Computed values

Q: What does HSE06 give for GaN2Sc in P3m1, no. 156 ((0001)-plane biaxial strain: -3%)?
A: The computed direct band gap is 3.809 eV.

Task: estimate the r2SCAN+D3(BJ) result for antifluorite dimagnesium silicide ((001)-plane biaxial strain: -0.8%).
Answer: computed direct band gap 2.479 eV
Measurements on unstrained Mg2Si (Fm-3m) find a smallest direct gap of 2.17 eV (roughly, at 77 K, by reflectivity).

Task: estimate the HSE06@PBE result for STeZn2 in R3m, no. 160 (-1.5% strain along [0001], no Poisson relaxation).
Answer: computed direct band gap 1.179 eV

Q: What does PBE0@PBE give for Si7Sn in P-4m2, no. 115?
A: The computed direct band gap is 1.437 eV.

Q: What does PBEsol give for ClHPb in P4/nmm, no. 129 (with the lattice vectors of PbFCl)?
A: The computed direct band gap is 2.212 eV.

Q: What does PBEsol give for MgSe2Zn in P3m1, no. 156?
A: The computed direct band gap is 1.571 eV.

Task: estimate the PBE0@PBE result for antifluorite disodium telluride ((001)-plane biaxial strain: -0.8%).
Answer: computed direct band gap 3.551 eV

Q: What does PBEsol give for zinc telluride (ε_biax = +1.6% in the (001) plane, all other strains zero)?
A: The computed direct band gap is 1.078 eV.
In experiments on unstrained ZnTe (F-43m), the band gap is 2.39 eV (2 K).

Q: What does GW (G0W0 from PBE) give for galena (PbS) in Fm-3m (+2.4% biaxial strain in the (001) plane)?
A: The computed direct band gap is 0.878 eV.
Experimentally, unstrained PbS (rocksalt, Fm-3m) has a smallest direct gap of 0.41 eV (300 K, direct).

Task: estimate the HSE06+D3(BJ) result for cubic BAs in F-43m.
Answer: computed direct band gap 4.129 eV
In the lab, BAs (F-43m) shows a smallest direct gap of 4.12 eV (zinc blende, 300 K, spectroscopic ellipsometry).

Task: estimate the r2SCAN result for SiGe in P-6m2 (+3.6% biaxial strain in the (0001) plane).
Answer: computed direct band gap 0.250 eV

Task: estimate the LDA result for ClNa3O in Pm-3m, no. 221 ((001)-plane biaxial strain: +0.5%).
Answer: computed direct band gap 2.015 eV

Task: estimate the PBEsol result for layered alpha-lithium aluminium oxide.
Answer: computed direct band gap 6.469 eV

Q: What does HSE06@PBE give for CO4Zr in I41/amd, no. 141?
A: The computed direct band gap is 6.784 eV.

Task: estimate the PBEsol result for rock-salt BaS in Fm-3m (at 4 GPa).
Answer: computed direct band gap 1.896 eV
Experiment gives BaS (NaCl structure, Fm-3m) at ambient pressure a smallest direct gap of 3.94 eV (2 K, at X).

Q: What does HSE06@PBE give for AlGaInP3 in P3m1, no. 156 (+0.8% axial strain in the [0001] direction)?
A: The computed direct band gap is 1.931 eV.